According to PBEsol, PbFCl-type BaFI (-0.8% uniaxial strain along [100]) has a volume of 28 Å3/atom. In the lab, unstrained BaFI (P4/nmm) shows a volume of 28.74 Å³/atom (diffraction).
According to PBEsol, M'-LuTaO4 in P2/c has a volume of 12 Å3/atom. Experiment gives LuTaO4 (P2/c) a volume of 11.92 Å³/atom (diffraction).
At the PET-OMAD-S+D3(BJ) (machine-learned potential) level, O3-type sodium cobalt oxide shows a volume of 9 Å3/atom.
According to PBEsol, W2MoCrC4 in Pmm2, #25 (Pmm2 order with 22% unlike pairs) has a volume of 10 Å3/atom.
At the MACE-MPA-0 (machine-learned potential) level, W2Nb3 in Fmmm, #69 shows a volume of 17 Å3/atom.
At the revPBE level, cobalt monosilicide (CoSi) in P63/mmc, #194 shows a volume of 15 Å3/atom.
At the MACE-MPA-0 (machine-learned potential) level, RuCo3Si8 in C2/m, #12 (at 1.5 GPa) shows a volume of 13 Å3/atom.
At the MACE-MPA-0 (machine-learned potential) level, Cs2InBiF6 in Fm-3m shows a volume of 24 Å3/atom.
At the r²SCAN level, Ba2TiMoO6 in Fm-3m, #225 shows a volume of 13 Å3/atom.
At the PET-OMat-S (machine-learned potential) level, Fe3Pd2 in I4/mmm, #139 shows a volume of 13 Å3/atom.
According to LDA, cubic BaTiO3 in Pm-3m has a volume of 12 Å3/atom. In experiments on BaTiO3 (Pm-3m), the volume is 12.86 Å³/atom (diffraction).
According to MACE-MPA-0 (machine-learned potential), Bi2RuFeO6 in Cm, #8 has a volume of 14 Å3/atom.